Mg2Cd3Se5 (space group I-4m2), Bi substituting for Se (site 1 of 3), 1 in 25 / DD-PBE0 (remark: doubtful) / calculated widest band gap in the vicinity of the Fermi level: 0.917 eV
MoTaSe4, free-standing 2D crystal / DFT-HSE06 / electron work function: 5.64 eV
Sn3Pd3Mg2 (space group P6_3/mcm), cadmium replacing magnesium (Cd_Mg), 1 out of 8 / PET-MAD-S 1.6 (machine-learned potential) / energy of substitution: 0.59 eV
PtNi3O6 (space group R3), Co substituting for Ni (site 3 of 3), 1 in 12 / DFT-HSE06 (remark: doubtful: the run may have ended in a false, metastable or unconverged electronic or spin state) / calculated widest band gap in the vicinity of the Fermi level: 0.382 eV / calculated energy separation between the highest filled and lowest empty states: 0.000 eV / maximum local spin moment: 1.705 μ_B
rock salt PbS, magnesium replacing lead (Mg_Pb), Mg doping level: 6.25% / DFT-HSE06 / lattice parameter along the a axis: 5.930 angstrom / mean dopant–neighbour distance over the 6 closest atoms: 2.769 angstrom / relative change in mean atomic volume: -1.941 %
PtSn2Zr2S10 (space group P-3m1), neutral missing sulfur atom (v_S) (site 2 of 5), 45-atom supercell / r2SCAN+D3(BJ) / calculated widest band gap in the vicinity of the Fermi level: 0.264 eV / calculated energy separation between the highest filled and lowest empty states: 0.264 eV
Sb2O3 (space group Pccn) / DFT-PBEsol / volume: 16.2 Å³/atom [lab value: volume 16.50 Å³/atom (diffraction)]
Zn3IrNi2La3 (space group P-6) / PET-OMat-S (machine-learned potential) / v_t (polycrystal): 1.811 km s⁻¹ / Debye temperature (elastic): 221.3 K
ordered GeTe0.5Se0.5 (space group P4/mmm) / LDA (VWN) (remark: doubtful: it includes the strain energy of another functional's geometry) / alloy formation enthalpy from the Fm-3m parent compounds GeTe and GeSe: 35.37 meV per atom
Sb2Se2Te (space group R3m), iodine replacing selenium (I_Se) (6-fold site), 1 out of 14 / HSE06+D3(BJ) (remark: doubtful: it includes the strain energy of another functional's geometry) / energy of substitution: 0.69 eV
NbTa2Hf2C5 (space group I4/mmm), neutral missing tantalum atom (v_Ta), 50-atom host supercell, chemical potentials taken from the elemental phases / DFT-HSE06 (remark: doubtful: it includes the strain energy of another functional's geometry) / E_f: 5.12 eV
Ti3S5Te (space group P3m1), antimony replacing tellurium (Sb_Te), 1 out of 4 / r2SCAN+D3(BJ) / lattice parameter along the a axis: 3.439 angstrom / c: 17.78 angstrom / mean dopant–neighbour distance over the 3 closest atoms: 2.876 angstrom / relative change in mean atomic volume: -0.427 %
Mo5NbTi2 (space group I4/mmm), neutral molybdenum-on-niobium antisite defect (Mo_Nb), 32-atom supercell / DFT-r2SCAN / average outward displacement of the defect's nearest neighbors: -0.026 angstrom / maximum host-atom displacement: 0.026 angstrom
AlInTe3(010) surface (space group Cc), 12.9 Å thin film / DFT-PBEsol / electron affinity (EA): 4.25 eV
L12 Mn3Pt (space group Pm-3m), Sn substituting for Pt, 25% Sn / DFT-PBEsol / electronic DOS in a window of about ±0.4 eV centered on the Fermi energy: 1.358 states/eV per atom / electron spin polarization in an energy window around E_F: 14.95 % / net spin magnetisation per cell: 9.473 μ_B / maximum local spin moment: 0.800 μ_B
Zn3S2Te (space group Imm2) / DFT (LDA) / electron band mass: 0.11 m0
rhombohedral AlLaO3 (space group R-3c), arsenic replacing oxygen (As_O), 1 out of 24 / SCAN+rVV10 / net spin magnetisation per cell: 1 μ_B / maximum local spin moment: 0.324 μ_B
SrMnF6 (space group R-3m) / r2SCAN+rVV10 / harmonic average of the effective mass of holes over crystal directions: 4.155 m0 / maximum local spin moment: 2.560 μ_B
Ga2In4Te3Se3 (space group Cm), free-standing 2D crystal, 2L / HISS / calculated bandgap energy: 1.79 eV
AuAg2In (space group I4/mmm), (100) surface, 8.2 Å film / DFT-HSE06 (remark: doubtful) / electronic DOS in a window of about ±0.2 eV centered on the Fermi energy: 0.336 states/eV per atom
SbAlTe3(010) surface (space group P2_1/m), 4.0 Å thin film / DFT-PBEsol / ionization energy: 5.50 eV
Cu2RhMg3(10-10) surface (space group P-3m1), 11.4 Å thin film / DFT-PBEsol / surface energy per unit area: 1.32 J/m²
chalcopyrite InCuSe2, arsenic replacing selenium (As_Se), 1 out of 16 / AM05 / calculated energy separation between the highest filled and lowest empty states: 0.000 eV
Cu4VNb (space group C2/m) / DFT-r2SCAN / electronic DOS in a window of about ±0.4 eV centered on the Fermi energy: 0.650 states/eV per atom / alloy formation enthalpy from the Immm parent compounds NbCu2 and VCu2: 4.781 meV per atom
Al4GaIn3Sb7As (space group Pm) / vdW-DF2 / alloy formation enthalpy from the Pm parent compounds In3GaAl4Sb8 and In3GaAl4As8: 2.171 meV per atom
Ga3InNAs3 (space group Pm), neutral missing gallium atom (v_Ga) (next to 4 As), 32-atom host supercell, chemical potentials taken from the elemental phases / r2SCAN+rVV10 (remark: doubtful: it includes the strain energy of another functional's geometry) / E_f: 2.01 eV
Ga2IrBa(11-20) surface (space group R-3m), 8.6 Å thin film / DFT (LDA) / electronic DOS in a window of about ±0.2 eV centered on the Fermi energy: 0.769 states/eV per atom
RaSrHfSnO₆ (space group F4̄3m, #216), Y at the Ra position, substitution level 1/4 / TM (remark: doubtful: it includes the strain energy of another functional's geometry) / energy of substitution: 2.28 eV
Hg2Cd2SeTeS2 (space group Cm) / DFT-PBEsol / volume: 28.2 Å³/atom
AcNa2KI6 (space group R3), neutral iodine self-interstitial (I_i), 30-atom supercell / DFT-r2SCAN / maximum host-atom displacement: 0.559 angstrom
TiGeTe4 (space group Cmc2_1), free-standing 2D crystal, 2L / HSE06+D3(BJ) / ionization energy: 4.90 eV
ZnPd9Ta2 (space group P4/mmm), neutral palladium-on-tantalum antisite defect (Pd_Ta), 24-atom host supercell, chemical potentials taken from the elemental phases / DFT-PBEsol / E_f: 2.00 eV